DFT results

formula & space group & functional & V/N [A^3/atom] & measured \\
\hline
AlIn5P3As3 & Cm, #8 & PET-OMat-S (machine-learned potential) & 27 & - \\
Ti3Co & Pm-3m, #221 & PET-OMat-S (machine-learned potential) & 15 & - \\
TiPtSi & F-43m, #216 & PET-OMAD-S (machine-learned potential) & 17 & - \\
YSc2N3 & I4/mmm, #139 & LDA & 12 & - \\
rhombohedral SbI3 & - & MACE-MPA-0+D3(BJ) (machine-learned potential) & 40 & volume = 42.20 Å³/atom (diffraction) \\
InSc2N3 & I4/mmm, #139 & PET-MAD-S 1.6 (machine-learned potential) & 12 & - \\
Al4GeO8 & C2/m, #12 & r²SCAN & 10 & - \\
GeSiO4 & P-421m & PET-OMat-S (machine-learned potential) & 9 & - \\
chalcopyrite AgInTe2 & - & SevenNet-0 (machine-learned potential) & 35 & volume = 33.02 Å³/atom (diffraction) \\
NiAs-type SnCu & - & PET-OMat-S (machine-learned potential) & 19 & volume = 19.33 Å³/atom (diffraction) \\
Co2Ni2Cu3Pd & Pmm2, #25 & SevenNet-l3i5 (machine-learned potential) & 12 & - \\
AuInSeTe & R3m & PBE & 32 & - \\